Ti4HCl in No. 10 / GGA-PBE / ρ: 4.395 g/cc / mean nearest-neighbour distance: 2.255 Å / unit-cell parameter a: 5.205 Å / unit cell dimension b: 3.012 Å / unit-cell edge length c: 5.498 Å / interaxial angle β in the conventional cell: 92.63 degrees
Te (tellurium) in No. 221, uniaxially strained by -1% along [110] / r²SCAN / ρ: 6.556 g/cc / mean nearest-neighbour distance: 3.184 Å / minimum first-shell distance around Te: 3.184 Å / longest Te–neighbour distance in the first coordination sphere: 3.187 Å / mean transverse normal strain: 0.445 % [measured: unstrained Te (rhombic (as listed), metallic): density 6.25 g/cm³]
InGaAsP in No. 160 / GGA-PBEsol / ρ: 5.016 g/cc / mean nearest-neighbour distance: 2.469 Å / unit-cell parameter a: 4.068 Å / unit-cell edge length c: 20.12 Å / average P-site bond length (4 nearest neighbors): 2.474 Å
AlP (aluminum phosphide) in No. 187 / rev-vdW-DF2 / ρ: 2.319 g/cc / mean nearest-neighbour distance: 2.301 Å / unit-cell parameter a: 3.986 Å / unit-cell edge length c: 6.033 Å / average Al-site bond length (3 nearest neighbors): 2.301 Å [measured: AlP (F-43m): density 2.41 g/cm³]
Zr5CN4 in R-3m / GGA-PBE / ρ: 7.055 g/cc / mean nearest-neighbour distance: 2.300 Å / unit-cell parameter a: 3.271 Å / unit-cell edge length c: 39.95 Å / average Zr-site bond length (6 nearest neighbors): 2.311 Å
CaSnH4 in No. 187 / LDA / ρ: 4.431 g/cc / mean nearest-neighbour distance: 2.269 Å / unit-cell parameter a: 3.777 Å / unit-cell edge length c: 4.940 Å / average Sn-site bond length (3 nearest neighbors): 2.180 Å
PdSi (palladium monosilicide) in No. 198 / GGA-PBEsol / ρ: 7.971 g/cc / mean nearest-neighbour distance: 2.557 Å / unit-cell parameter a: 4.822 Å / average Pd-site bond length (13 nearest neighbors): 2.768 Å [measured: PdSi (MnP type, Pnma): density 7.693 g/cm³ (X-ray density)]
PtAg3CuAl3 in No. 99 / GGA-PBE / ρ: 8.671 g/cc / mean nearest-neighbour distance: 2.690 Å / unit-cell parameter a: 3.199 Å / unit-cell edge length c: 12.41 Å / average Ag-site bond length (14 nearest neighbors): 2.952 Å
SnCu3Hf4O12 in No. 204 / GGA-PBEsol / ρ: 8.764 g/cc / mean nearest-neighbour distance: 2.032 Å / unit-cell parameter a: 7.723 Å / average Cu-site bond length (4 nearest neighbors): 1.972 Å
SnSSe in No. 156, P3m1 chemical order, 10% hetero-pairs / PBE+D3(BJ) / ρ: 5.317 g/cc / mean nearest-neighbour distance: 2.650 Å / unit-cell parameter a: 3.749 Å / unit-cell edge length c: 29.47 Å
In2GaSb2As in No. 44 / GGA-PBEsol / ρ: 5.638 g/cc / mean nearest-neighbour distance: 2.612 Å / unit-cell parameter a: 4.401 Å / unit cell dimension b: 13.27 Å / unit-cell edge length c: 6.230 Å / average Sb-site bond length (4 nearest neighbors): 2.762 Å
PbAl2ZrO6 in No. 123 / r²SCAN / ρ: 7.315 g/cc / mean nearest-neighbour distance: 1.986 Å / unit-cell parameter a: 3.695 Å / unit-cell edge length c: 7.455 Å / average Pb-site bond length (12 nearest neighbors): 2.749 Å
RuNiGe in No. 194 / GGA-PBEsol / ρ: 10.09 g/cc / mean nearest-neighbour distance: 2.451 Å / unit-cell parameter a: 4.179 Å / unit-cell edge length c: 5.057 Å / average Ru-site bond length (11 nearest neighbors): 2.604 Å
CaSc2NbO6 in R32 / GGA-PBEsol / ρ: 4.367 g/cc / mean nearest-neighbour distance: 1.985 Å / unit-cell parameter a: 5.580 Å / unit-cell edge length c: 13.49 Å / average Ca-site bond length (3 nearest neighbors): 2.200 Å
L12 ScPd3 in Pm-3m / GGA-PBEsol / ρ: 9.858 g/cc / mean nearest-neighbour distance: 2.789 Å / unit-cell parameter a: 3.944 Å / average Pd-site bond length (12 nearest neighbors): 2.789 Å [measured: a = 3.969 Å (diffraction)]
Ti5TaO10 in Amm2 / GGA-PBEsol / ρ: 5.231 g/cc / mean nearest-neighbour distance: 1.926 Å / unit-cell parameter a: 9.970 Å / unit cell dimension b: 3.805 Å / unit-cell edge length c: 9.712 Å / average Ta-site bond length (6 nearest neighbors): 2.012 Å